Computed values

crystal, symmetry, system, theory, remark, bulk modulus [GPa], measured
KIrO2, P-3m1, -, DFT (PBEsol), -, 119, -
Nb3W2, "C2/m, No. 12", -, DFT (PBEsol), -, 234, -
Ni2GeS4, "Fd-3m, No. 227", -, DFT (r2SCAN), -, 97, -
In5Au2SnSb, Imm2, -, PET-OMat-S (machine-learned potential), doubtful: it relaxed to a cell whose proportions differ from the given one's by over 8%, 42, -
Sr2HfZrP4, "P-1, No. 2", -, MACE-MPA-0 (machine-learned potential), -, 79, -
MnCdGe2As4, "I-4, No. 82", -, MACE-MPA-0 (machine-learned potential), -, 52, -
YTi3N4, "P6_3/mmc, No. 194", -, DFT (PBEsol), -, 258, -
Ba2SrSb2, "P-3m1, No. 164", -, PET-OMat-S (machine-learned potential), -, 26, -
CdV2O6 (cadmium metavanadate), "Amm2, No. 38", -, DFT (PBEsol), -, 60, -
MnCo2B4, "Immm, No. 71", -, DFT (r2SCAN), -, 270, -
MgPb3SnTe5, R-3m, R3m order with 14% unlike pairs, MACE-MPA-0 (machine-learned potential), -, 39, -
Rb2ZnHgF6, "Fm-3m, No. 225", -, DFT-LDA, -, 82, -
Ta2CoCu, "I4/mmm, No. 139", -, hybrid DFT (HSE06), -, 203, -
BeCaO2, I-42d, -, PET-OMat-S (machine-learned potential), -, 117, -
Sc6C, P-31m, -, hybrid DFT (HSE06), -, 60, -
PbZrO3 (lead zirconate), "P2_1/m, No. 11", -, DFT (PBEsol), -, 103, PbZrO3 (Pbam): bulk modulus 102 GPa
δ-TaN, Fm-3m, -, DFT (r2SCAN), -, 353, TaN (phase not stated): bulk modulus 288 GPa
zircon-type lanthanum vanadate, -, -, MACE-MPA-0 (machine-learned potential), -, 107, "LaVO4 (I41/amd): bulk modulus 93 GPa (nanostructure, high-pressure XRD)"
Mn3In2Si, "Cmmm, No. 65", -, DFT (r2SCAN), "doubtful: the cells may differ in a second way, such as a distortion that only some of them made, so their differences needn't come from the stated change", 81, -
CClN, "R3m, No. 160", -, HSE06+D3, -, 8, -
PtTeSe4, "C2/m, No. 12", -, r2SCAN+rVV10, -, 35, -
RbKNaP, "P6_3mc, No. 186", -, PET-MAD-S 1.6 (machine-learned potential), -, 16, -
Ga4N3P, "Amm2, No. 38", -, GFN1-xTB (tight binding), -, 82, -
SrTiIrAl, "F-43m, No. 216", -, B1WC, -, 124, -